Computed values

HISS predicts that wurtzite zinc selenide (-1.5% biaxial strain in the (10-10) plane) has a calculated E$_{gap}$ of 2.96 eV. Experimentally, unstrained ZnSe (wurtzite, P63mc) has a band gap of 2.8 eV (300 K, direct).
EAM (force field) gives AlPt$_{4}$Ti in Cmmm (remark: doubtful: it relaxed to a cell whose proportions differ from the given one's by over 8%) an isotropic shear modulus μ (Hill approximation) of 47.00 GPa, a VRH Young's modulus of 130.6 GPa, a VRH Poisson's ratio of 0.390, an aggregate compressional wave velocity V$_{P}$ of 4.117 km/s, a transverse elastic wave velocity in the polycrystal of 1.752 km/s and an elastic-constant Debye temperature T$_{D}$ of 236.7 K.
optPBE-vdW predicts that Al$_{4}$SrS$_{7}$ in C2/c (remark: doubtful) has a harmonic mean of the directional hole effective masses of 1.033 m0.
AM05 predicts that PbCa$_{2}$SrTeSe$_{3}$ in Pm has a volume of 29.1 Å³/atom.
vdW-DF predicts that ZnCuLa$_{2}$ in R3m has a density of states N(E) averaged over approximately E$_{F}$ ± 0.2 eV of 1.115 states/eV per atom and a Fermi velocity averaged over the Fermi surface of 2.752 10⁵ m/s.
HSE06 gives Co$_{5}$Nb in P$\bar{6}$2m (remark: doubtful: the cell isn't fully relaxed) a ΔH$_{f}$ of 0.08 eV/atom.
GGA-PBEsol gives Pt$_{3}$S$_{2}$Se$_{2}$Te$_{2}$ in Cm a bulk modulus B of 61 GPa.
r²SCAN gives Al$_{3}$Zn$_{2}$CuY$_{3}$ in P$\bar{6}$2m a calculated density of 5.075 g/cm3, an avg. NN distance r$_{NN}$ of 2.749 Å, a unit-cell edge length a of 6.976 Å, a c of 4.208 Å and a mean bond length between the Zn site and its 9 nearest neighbours of 2.898 Å.
LDA gives Ag$_{2}$KCl$_{3}$ in Immm a calculated minimum direct band gap of 2.041 eV.
HSE06 predicts that cinnabar mercury telluride (+3.6% shear strain between [11-20] and [0001]) (remark: without LO-TO splitting) has a highest Γ-point phonon frequency of 185 1/cm. Experiment gives HgTe (zinc blende, F-43m) a highest zone-centre phonon of 116 cm⁻¹ (film, 1.5 K, resonant Raman scattering).
HSE06 predicts that cesium hexafluoroosmate(V) (CsOsF$_{6}$) in R$\bar{3}$ (+3% uniaxial strain along [1-100], other dimensions held) has a magnetization M of 0.38 Bohr magnetons per atom.
r²SCAN predicts that CsHF in C2/m (+0.75% uniaxial strain along [100]) (remark: without LO-TO splitting) has a highest Γ-point phonon frequency of 4234 1/cm.